{"formula": "BaRh₂Sb(101̄0)", "sg": "R3̄m", "case": "t_film = 6.5 Å", "xc": "EV93", "vacuum work function [eV]": 3.1}
{"formula": "Y₂Zr₂O₇", "sg": "C2/m", "xc": "r2SCAN", "remark": "doubtful", "harmonic average of the effective mass of holes over crystal directions [mₑ]": 1.877}
{"formula": "BaRuIrAs2", "sg": "I-4m2", "case": "(100) surface, 8.2 Å film", "xc": "r²SCAN+SOC", "computed band-gap energy [eV]": 0.0}
{"formula": "BaSrSn2F12", "sg": "R-3m", "xc": "mBEEF", "cell volume per atom [Å^3/atom]": 15}
{"formula": "Co₅Ni(101̄0)", "sg": "P6̄2m", "case": "t_film = 3.7 Å", "xc": "MEAM (force field)", "specific surface energy [J m-2]": 2.0}
{"formula": "SnGeSi₂O₈", "sg": "P4̄", "xc": "r²SCAN+D3(BJ)-ATM", "computed largest energy gap near the Fermi level [eV]": 4.473, "computed energy of the lowest unoccupied state relative to the highest occupied state [eV]": 4.473}
{"formula": "Cs₂CdSbH", "sg": "P2₁/m", "xc": "mBEEF", "E_form [eV/atom]": -0.4}
{"formula": "InGaS₃", "sg": "P6₁", "case": "Ru(Ga) center, substitution level 1/6", "xc": "MS0", "computed energy of the lowest unoccupied state relative to the highest occupied state [eV]": 0.000}
{"formula": "SmNi2Ge2", "sg": "I4/mmm", "xc": "PBEsol", "lattice parameter along the a axis [angstrom]": 4.054, "lattice parameter c [angstrom]": 9.897, "expt.": "a = 4.086, c = 9.809 Å (CeAl2Ga2 type)"}
{"formula": "Hf₂PdAl₃", "sg": "P6₃/mmc", "xc": "PBEsol", "average DOS within approximately ±0.4 eV of the Fermi level [states/eV per atom]": 0.787}
{"formula": "Hf₄TaNb₃N₈", "sg": "Pm", "case": "neutral Ta(Nb) center (site 3 of 3), 32-atom simulation cell", "xc": "r²SCAN-L", "average DOS within approximately ±0.4 eV of the Fermi level [states/eV per atom]": 0.266}
{"formula": "IrGe(110)", "sg": "Pnma", "case": "t_film = 9.0 Å", "xc": "HSE06", "computed band-gap energy [eV]": 0.0, "expt.": "bulk IrGe (B13, MnP type, Pnma): band gap 0 eV (a metal, no gap)"}
{"formula": "CuBi", "case": "Ge(Bi) center (11-fold site) in a sheet, substitution level 1/16", "xc": "r2SCAN", "average DOS within approximately ±0.4 eV of the Fermi level [states/eV per atom]": 0.314}
{"formula": "CoAs₂O₆(112̄0)", "sg": "P3̄1m", "case": "t_film = 9.6 Å", "xc": "PBEsol+DMFT", "remark": "not the ground state", "largest long-lived d-shell local moment in the paramagnetic state [Bohr magnetons]": 2.917, "largest instantaneous d-shell magnetic moment [Bohr magnetons]": 2.935}
{"formula": "Hf₄TiCN₄", "sg": "I4/m", "xc": "r2SCAN", "lattice parameter along the a axis [angstrom]": 7.143, "lattice parameter c [angstrom]": 4.474}
{"formula": "ZrNbSnS₆", "sg": "P3m1", "case": "Se(S) center (site 5 of 6), substitution level 1/24", "xc": "r²SCAN+D3(BJ)", "average DOS within approximately ±0.4 eV of the Fermi level [states/eV per atom]": 0.262}
{"formula": "Ba₄AlInSn₂As₂", "sg": "Pm", "xc": "PBEsol", "E_form [eV/atom]": -0.7}
{"formula": "ZrRuAl", "sg": "Cmcm", "case": "(100) surface, 8.2 Å film", "xc": "r²SCAN+SOC", "vacuum work function [eV]": 4.3}
{"formula": "CaV₂O₅", "sg": "P2₁/m", "xc": "vdW-DF-cx", "computed largest energy gap near the Fermi level [eV]": 2.375, "computed energy of the lowest unoccupied state relative to the highest occupied state [eV]": 0.485}
{"formula": "HfZr₂CN₂", "sg": "I4/mmm", "xc": "LDA", "remark": "doubtful: it includes the strain energy of another functional's geometry", "E_form [eV/atom]": -1.8}
{"formula": "CuPtF6", "sg": "P-1", "xc": "r2SCAN", "lattice parameter along the a axis [angstrom]": 4.903, "b lattice parameter [angstrom]": 4.914, "lattice parameter c [angstrom]": 9.616, "expt.": "a = 4.952, b = 4.985, c = 9.624 Å (single crystal, X-ray diffraction, on the paper's own axes)"}
{"formula": "Mg₂Ge₂PSb₃", "sg": "C2", "xc": "GLLB-SC", "harmonic average of the effective mass of holes over crystal directions [mₑ]": 0.183}
{"formula": "Si₆CGe₅", "sg": "C222", "case": "neutral Geᵢ center, 24-atom simulation cell", "xc": "r2SCAN", "largest displacement of a host atom [angstrom]": 1.347}
{"formula": "Sr2LuNbO6", "sg": "P21/c", "xc": "r2SCAN", "E_form [eV/atom]": -3.4}